Simulation summary

Task: estimate the HSE06 hybrid DFT result for vanadyl sulfate in P4/nmm (remark: the magnetic order is undecided).
Answer: net magnetic moment 0.14 μB/atom

Q: What does r2SCAN meta-GGA give for a (001) slab of BaCaGdBiO6 in P-1?
A: The surface energy is 0.95 J/m2.

Task: estimate the r2SCAN meta-GGA result for Na4Ge2Si3O12 in R-3c.
Answer: formation energy -2.41 eV/atom

Q: What does r2SCAN meta-GGA give for ZrFe4Al8 in I4/mmm?
A: The mean energy of a set of vacancies is 1.94 eV.

Task: estimate the r²SCAN+rVV10 result for a (011) slab of CsGeTaS5 in P-1.
Answer: surface energy 0.18 J/m2

Q: What does r²SCAN+rVV10 give for Na2In2GeSe6 in Cc?
A: The volume is 28.3 Å³/atom.
As measured, it has a volume of 28.33 Å³/atom (293 K, diffraction).

Task: estimate the DFT (PBEsol) result for YMoN2 in Pnma.
Answer: shear modulus 153 GPa and Young's modulus 379 GPa

Task: estimate the DD-r²SCANH with spin-orbit coupling result for Ag2BeSnTe4 in I-4.
Answer: excess of the least direct gap over the band gap by DD-r2SCANH 0.07 eV

Q: What does r2SCAN meta-GGA give for a (100) slab of MgZnS2 in P-4m2 (remark: from the mean of two faces 0.6 eV apart)?
A: The semilocal electron affinity is 3.39 eV and the semilocal ionisation energy is 6.56 eV.

Task: estimate the r2SCAN meta-GGA result for a (11-20) slab of Pt3Te2 in R32.
Answer: surface energy 0.78 J/m2

Task: estimate the the study of a defect (r²SCAN+rVV10, against HSE06's band edges) result for interstitial Co in In4As3P in P-43m.
Answer: defect's formation energy in mid-gap, under the growth that favours it 1.89 eV and interstitial's formation energy in mid-gap, from its element 1.54 eV

Task: estimate the HSE06 hybrid DFT result for tetragonal double perovskite Sr2GaSbO6.
Answer: calculated least direct gap 3.24 eV

Task: estimate the r2SCAN meta-GGA result for Sc3HfN4 in Cmmm.
Answer: density 6.73 g/cm³, energy above competing phases -4 meV/atom, cohesive energy 6.88 eV/atom and states at Fermi level 0.15 per eV per atom

Q: What does r2SCAN meta-GGA give for a (102) slab of Gd5Pd2Sb in I4/mcm?
A: The work function is 3.19 eV.

Q: What does r2SCAN meta-GGA give for Y3In5O12 in Ia-3d?
A: The density is 6.24 g/cm³, the energy above competing phases is 105 meV/atom and the cohesive energy is 5.43 eV/atom.

Q: What does r2SCAN meta-GGA give for a (103) slab of MgHgZn2Se4 in I-42m?
A: The surface energy is 0.47 J/m2.

Q: What does r2SCAN meta-GGA give for a (20-1) slab of V3Te4 in C2/m?
A: The surface energy is 0.26 J/m2.

Q: What does r2SCAN meta-GGA give for AgAsO3 in R-3?
A: The net magnetic moment is 0.00 μB/atom.

Task: estimate the r2SCAN meta-GGA result for CrPd23Sb12Te12 in R3.
Answer: bulk modulus 106 GPa

Q: What does r2SCAN meta-GGA give for Mn2ScO4 in Imma?
A: The volume is 11.6 Å³/atom.

Task: estimate the RPBE result for a (100) slab of Y3GaO in Pnma (slab: large).
Answer: adsorption energy of H by RPBE -1.06 eV

Task: estimate the r2SCAN meta-GGA result for NaNb6Se8 in P-3.
Answer: bulk modulus 84 GPa

Task: estimate the r²SCAN+rVV10 result for a (100) slab of Mg3CdS4 in P-4m2.
Answer: surface energy 0.73 J/m2

Task: estimate the r²SCAN0 result for NaCl-type ytterbium monoxide (without spin polarization).
Answer: volume 14.2 Å³/atom
In experiments on YbO (Fm-3m), the volume is 14.35 Å³/atom (diffraction).

Q: What does r2SCAN meta-GGA give for BaSrLaBiO6 in P-1?
A: The electronic permittivity by r2SCAN is 4.35.

Task: estimate the r2SCAN meta-GGA result for Zr3PSe3 in P21/m.
Answer: surface energy of the lowest termination of the easiest face 0.34 J/m² and work function of the lowest termination of the easiest face 4.38 eV

Q: What does r²SCAN+rVV10 give for NiHg7As8P8 in P1?
A: The bulk modulus is 27 GPa.

Task: estimate the a fit to the RPA's screening (on r²SCAN's bands) result for chalcopyrite MgSiAs2 in I-42d.
Answer: inverse range of the screening 1.17 Å⁻¹

Q: What does r²SCAN+rVV10 give for Pr3CBr5 in P-1?
A: The shear modulus is 13 GPa and the Young's modulus is 33 GPa.

Q: What does HSE06 hybrid DFT give for Ba2MgB6O12 in R-3?
A: The calculated band gap is 7.32 eV.
When Ba2MgB6O12 (R-3) is measured, the optical gap is 6.97 eV (single crystal, UV transmission cut-off).

Q: What does r2SCAN meta-GGA give for LaZrSb in I4/mmm?
A: The volume is 28.3 Å³/atom.

Q: What does r2SCAN meta-GGA give for a (211) slab of A15 niobium-germanium?
A: The work function is 3.80 eV.